{"formula": "HfW₃Al₂C₂", "sg": "#156", "xc": "revPBE", "volume [Å³/atom]": 14.2}
{"formula": "gamma-TiAl", "case": "+3% biaxial strain in the (001) plane", "xc": "PET-MAD-S 1.6 (machine-learned potential)", "volume [Å³/atom]": 16.5}
{"formula": "CdSe", "sg": "#36", "lab value": "CdSe (P63mc): volume 28.05 Å³/atom (diffraction)", "xc": "PBE", "volume [Å³/atom]": 30.1}
{"formula": "WSi", "sg": "#187", "xc": "optB88-vdW", "volume [Å³/atom]": 15.2}
{"formula": "LaRh2Ge2", "sg": "I4/mmm", "xc": "r2SCAN+rVV10", "volume [Å³/atom]": 18.5}
{"formula": "ScNi", "sg": "#221", "lab value": "volume 15.94 Å³/atom (diffraction)", "xc": "PBEsol", "volume [Å³/atom]": 15.2}
{"formula": "LaYO3", "sg": "P3m1", "xc": "SCAN", "volume [Å³/atom]": 14.9}
{"formula": "LiNCO", "sg": "#160", "xc": "PET-OMAD-S (machine-learned potential)", "volume [Å³/atom]": 10.7}
{"formula": "wurtzite BeO", "sg": "P63mc", "case": "at 20 GPa", "lab value": "BeO (P63mc) at ambient pressure: volume 6.90 Å³/atom (diffraction)", "xc": "Tersoff (force field)", "volume [Å³/atom]": 6.8}
{"formula": "wurtzite ZnS", "sg": "P63mc", "lab value": "volume 19.81 Å³/atom (diffraction)", "xc": "Stillinger-Weber (force field)", "volume [Å³/atom]": 19.7}
{"formula": "rock-salt CaSe", "sg": "Fm-3m", "case": "at 4 GPa", "xc": "PBE+D3(BJ)", "volume [Å³/atom]": 23.6}
{"formula": "L12 Pd₃Au", "xc": "EAM (force field)", "volume [Å³/atom]": 15.3}
{"formula": "ScTiRu₂", "sg": "#123", "xc": "PBEsol", "volume [Å³/atom]": 14.9}
{"formula": "ScCu2Al", "sg": "Fm-3m", "xc": "PBEsol", "volume [Å³/atom]": 14.4}
{"formula": "B2 RuSi", "xc": "PBEsol", "volume [Å³/atom]": 12.3}
{"formula": "layered LiCoO₂", "lab value": "volume 8.06 Å³/atom (diffraction)", "xc": "PBE", "volume [Å³/atom]": 8.3}
{"formula": "Pd₂AuAgSn", "sg": "#156", "xc": "PBEsol", "volume [Å³/atom]": 18.4}
{"formula": "wurtzite SiC", "case": "started as wurtzite", "lab value": "volume 10.34 Å³/atom (diffraction)", "xc": "r2SCAN", "volume [Å³/atom]": 10.4}
{"formula": "MoAg", "sg": "#51", "xc": "MACE-MPA-0 (machine-learned potential)", "volume [Å³/atom]": 16.6}
{"formula": "BePbSnSe3", "sg": "P3m1", "xc": "PET-OMAD-S (machine-learned potential)", "volume [Å³/atom]": 24.4}
{"formula": "MoSi2-type Ti₂Pd", "lab value": "volume 16.00 Å³/atom (diffraction)", "xc": "MEAM (force field)", "remark": "doubtful: it relaxed to a cell whose proportions differ from the given one's by over 8%", "volume [Å³/atom]": 16.1}
{"formula": "B2 RuAl", "sg": "#221", "lab value": "volume 13.39 Å³/atom (diffraction)", "xc": "RPBE", "volume [Å³/atom]": 13.8}
{"formula": "alpha-GeTe", "sg": "#160", "case": "-2% biaxial strain in the (0001) plane", "lab value": "unstrained GeTe (Fm-3m): volume 27.16 Å³/atom (diffraction)", "xc": "PBE", "volume [Å³/atom]": 27.6}
{"formula": "Sn3PbO8", "sg": "Immm", "xc": "PBEsol", "volume [Å³/atom]": 12.7}